* CrSrLiF6 (P312), neutral native Cr interstitial (Cr_i), supercell of 27 atoms: HSE06 hybrid DFT computed gap between filled and empty levels 1.297 eV, net spin moment of the cell 15 μB, largest spin moment on one atom 3.659 μB
* NbTaCoSe6 (Cm): r2SCAN+rVV10 volume 21.7 Å³/atom
* AlNiP (F-43m): DFT (PBEsol) (remark: without LO-TO splitting) highest zone-center phonon 320 cm-1
* ZnCdSiO4 (Cm): DFT (PBEsol) lattice constant a 10.41 Å, lattice constant b 5.661 Å, lattice constant c 6.194 Å
* GaCuO2 (Cmcm): r2SCAN meta-GGA computed band gap 1.29 eV [experiment: GaCuO2 (phase not stated): optical gap = 3.6 eV (direct absorption edge, at F and L points)]
* RuRh2NiAl4 (P4mm): r2SCAN meta-GGA volume 12.9 Å³/atom
* AgFeSc2 (P4/mmm), neutral Ag antisite on the Sc site (AgSc), vs. pure elements, 32 atoms/cell: DFT (PBEsol) formation energy 1.12 eV
* Y4SiGeS2 (I-4m2): DFT (PBEsol) density of states within about 0.2 eV of the Fermi level 0.234 states/eV per atom, shear modulus (Hill average) 52.50 GPa, Young's modulus (Hill average) 129.9 GPa, elastic constant C11 202.9 GPa, elastic constant C12 23.95 GPa, elastic constant C13 22.05 GPa
* Ni2Co3Fe(11-20) surface (P3m1), slab thickness = 4.9 Å: HSE06 hybrid DFT computed band gap 0.00 eV
* Zr3SiO8 (I-42m): r2SCAN meta-GGA lattice constant a 4.966 Å, lattice constant c 10.46 Å
* AgCu2PS4 (Pmn21): HSE06 hybrid DFT computed widest gap near the Fermi level 2.481 eV, computed gap between filled and empty levels 2.481 eV
* Au3Y2Ca2(0001) surface (R-3m), slab thickness = 16.3 Å: r2SCAN meta-GGA mean distance to the nearest neighbour 2.985 Å, distance between the film's outermost nuclei 14.24 Å, shortest distance between two atoms 2.920 Å
* TaRuO4 (I41md), (110) surface, 9.6 Å film: r2SCAN+rVV10 surface energy 1.80 J/m2
* Sc2ZrZn (P4/mmm): HSE06 hybrid DFT computed band gap 0.00 eV
* Sc2AgAl2 (P4/mbm), Pt substituting for Ag, 1 in 6: HSE06 hybrid DFT substitution energy -2.29 eV
* La4CaN4(001) surface (I4/m), slab thickness = 5.3 Å: r2SCAN+SOC density of states within about 0.2 eV of the Fermi level 0.403 states/eV per atom
* Cu2NiSr (R3m), neutral vacant Ni site (VNi), supercell of 32 atoms: HSE06 hybrid DFT density of states within about 0.4 eV of the Fermi level 0.352 states/eV per atom
* Mn3Al10 (P63/mmc), Ga substituting for Al (13-fold site), 1 in 20: r2SCAN meta-GGA substitution energy 0.29 eV
* α-lithium metagallate: AK13 mean electronic relative permittivity 3.287, long-wavelength refractive index (mean over directions) 1.813, birefringence (extraordinary less ordinary index) -0.158 [experiment: LiGaO2 (Pna21): electronic permittivity = 2.931 (along b, ellipsometry), refractive index = 1.7351 (single crystal, at 580 nm, least principal value)]
* Zr8N2O (C2/m), neutral vacant Zr site (VZr) (12-fold site), vs. pure elements, 33 atoms/cell: r2SCAN+SOC (remark: doubtful: it includes the strain energy of another functional's geometry) formation energy 2.82 eV
* CoSi31 (P1), dopants far apart: PET-OMat-S (machine-learned potential) (remark: doubtful: a label or description may not fit the structure that was computed) interaction energy of the pair (negative for attraction) 0.196 eV
* SnI2O6F2 (P21), sheet, 1 layer: HSE06+D3 mean distance to the nearest neighbour 1.854 Å, height between the outermost atoms 2.583 Å, lattice constant a 5.484 Å, lattice constant b 6.108 Å
* PdF3 (P321), Cu substituting for Pd (site 1 of 2), 1 in 9: r2SCAN meta-GGA substitution energy -1.76 eV
* Sc5SiS4 (I4/m): WC computed band gap 0.00 eV
* RhFeSe2 (P-4m2), freestanding sheet, 2L: HSE06+D3(BJ) work function 4.18 eV
* SnCdPb2Te4 (P4mm), Te-site Bi (BiTe) (next to 1 Cd, 1 Pb and 4 Sn), substituted fraction x = 1/16: vdW-DF2 (remark: doubtful: it includes the strain energy of another functional's geometry) substitution energy 1.09 eV
* IrWO5 (Amm2), neutral Ir vacancy, 28-atom cell, from the pure elements: DFT (PBEsol) formation energy 1.62 eV
* Li4OBr2(100) surface (I4/mmm), slab thickness = 3.9 Å: HSE12s computed band gap 5.27 eV
* RuSn (Pm-3m), (110) surface, 13.6 Å film: HSE06 hybrid DFT computed band gap 0.00 eV
* Sr2RaS3(11-20) surface (P-3m1), slab thickness = 8.7 Å: HISS electron affinity 1.58 eV
* Cd3ZnS2Se2 (Amm2), (010) surface, 10.5 Å film: DFT-LDA computed band gap 1.06 eV
* Sn3Ge5Se5Te3 (Pm), neutral vacant Sn site (VSn) (next to 2 Se and 1 Te), supercell of 32 atoms: HSE06 hybrid DFT computed widest gap near the Fermi level 0.662 eV, computed gap between filled and empty levels 0.000 eV